crystal  symmetry  functional  result  expt.
LiF  #187  r²SCAN  formation energy -3.15 eV atom⁻¹  LiF (Fm-3m): formation enthalpy -616 kJ/mol (298 K)
NiGeO3  #161  r2SCAN+U  formation energy -1.60 eV atom⁻¹  -
La2Ni5C3  P4/mbm  r2SCAN+rVV10  crystal density 7.40 g/cm^3; ΔE vs. competing phases -42 meV/atom; cohesive energy Ec 5.94 eV atom⁻¹; N(EF) 0.23 per eV per atom  -
CoK3S3  #12  GGA-PBE  magnetic moment 0.00 Bohr magnetons per atom  -
PbTl2GeTe4  #121  HSE  theoretical band gap Eg 0.51 eV  -
SnKAs  #186  HSE  theoretical band gap Eg 0.92 eV  optical gap 0.65 eV (from a Tauc plot for an indirect gap, at an unstated temperature, by diffuse reflectance)
KSnCl3  Pnma  HSE  theoretical band gap Eg 3.93 eV  -
CeTa2O6  P-1  GGA-PBE  atomic volume 14.4 Å³/atom  -
CaLi2GeO4  #121  AFQMC on cohesion (with the RPA's size correction)  E_coh (AFQMC) 5.01 eV atom⁻¹; fraction of the cohesive energy due to electron correlation 35 %  -
Ir2BaAs2  #154  r2SCAN+rVV10  incompressibility 118 GPa  -
AuTlI4  #14  r2SCAN+rVV10  crystal density 6.61 g/cm^3; cohesive energy Ec 2.27 eV atom⁻¹  -
Ta2ScO6Br  #63  r2SCAN+rVV10  atomic volume 15.0 Å³/atom  -
KEuPt2P2  P-3m1  r²SCAN  theoretical band gap Eg 0.00 eV  -
Fe2SrF6  #70  r2SCAN+U  atomic volume 14.9 Å³/atom  -
MnNi3Cl8  #166  r2SCAN+U+rVV10  largest local moment 4.46 Bohr magnetons; saturation magnetisation μ_0M_s 0.00 T; lowest energy among non-FM spin configurations, referenced to FM -1 meV per magnetic atom  -
K2CoVCl6  R-3  r2SCAN+U  atomic volume 23.7 Å³/atom  -